Simulation summary

Within PET-OMAD-S (machine-learned potential), orthorhombic Ti$_2$GaAl (Pmmm) is found to have a G$_H$ of 61.51 GPa and a modulus of elasticity (Hill average) of 156.3 GPa.
Within rigid-ion Morse (force field), trigonal Zn$_4$GeSiO$_8$ (P3m1) (remark: without LO-TO splitting) is found to have a highest phonon wavenumber at q = 0 (without LO–TO splitting) of 896 1/cm.
hexagonal ScNbP$_2$Cl$_2$ (P$\bar{6}$m2) was studied in MS2, where its density of states within about 0.2 eV of the Fermi energy equals 0.560 states/eV per atom.
Within Stillinger-Weber (force field), Cd4S3Te (Cm) is found to have a B$_0$ of 56 GPa.
Hf2TiN3 (Immm) (-1.6% biaxial strain in the (001) plane) was studied in PBE, where its unit cell dimension a equals 3.107 Å, its lattice parameter b equals 4.383 Å, its c equals 9.567 Å, its ρ$_{calc}$ equals 11.39 g/cc, its average nearest-neighbor distance equals 2.191 Å and its minimum first-shell distance around Hf equals 2.191 Å.
A 2D sheet of GeBiSbTe₄ was studied in LDA (remark: doubtful), where its E$_{vac}$ − E$_{CBM}$ equals 4.93 eV.
tetragonal YTaO$_4$ (I$\bar{4}$m2) (cell parameters taken from ScTaO$_4$) was studied in PBEsol, where its harmonic mean of the directional hole effective masses equals 2.180 m0.
Within PBEsol, monoclinic Ga$_5$Al$_3$N$_8$ (Cm) (uniaxial strain ε = +0.75% along [001]) is found to have a unit cell dimension a of 11.61 Å, a lattice parameter b of 3.149 Å, a c of 11.00 Å, a ρ$_{calc}$ of 5.079 g/cc, an average nearest-neighbor distance of 1.915 Å and a minimum first-shell distance around N of 1.896 Å.
Within MACE-MPA-0 (machine-learned potential), rhombohedral VAlO$_3$ (R32) (uniaxial strain ε = +3% along [11$\bar{2}$0]) is found to have an atomic volume of 9.7 Å^3/atom.
Within PBE+U, trigonal CaAlVO$_5$ (P3$_1$21) is found to have an atomic volume of 14.3 Å^3/atom.
Within PET-OMat-S (machine-learned potential), monoclinic CoPtSi$_2$ (P2$_1$) is found to have a B$_0$ of 190 GPa.
Within r²SCAN, cubic perovskite PbZrO$_3$ is found to have an atomic volume of 14.4 Å^3/atom. Experiment gives PbZrO3 (Pbam) a volume of 14.25 Å³/atom (300 K, diffraction).
Within PBEsol, rhombohedral Ga$_2$Al$_3$P$_2$As$_3$ (R3m) (uniaxial strain ε = +2% along [1$\bar{1}$00]) is found to have a harmonic mean of the directional hole effective masses of 0.214 m0, an E$_{strained}$ − E$_{unstrained}$ of 3.043 meV atom⁻¹ and an applied uniaxial stress (σ > 0 for tension) of 2.297 GPa.
Within LDA, vacancy-ordered double perovskite Rb$_2$SnCl$_6$ (remark: doubtful: it includes the strain energy of another functional's geometry) is found to have a formation energy of -1.69 eV/atom. In experiments on it, the formation enthalpy is -1529 kJ/mol (powder, 298 K, solution calorimetry).
RuCo4Si10 (Immm) (+1.5% biaxial strain in the (001) plane) was studied in PBEsol, where its density of states within about 0.4 eV of the Fermi energy equals 0.425 states/eV per atom.
MnSe (Fm-3m) was studied in PBEsol (remark: not the ground state; without LO-TO splitting), where its highest phonon wavenumber at q = 0 (without LO–TO splitting) equals 191 1/cm.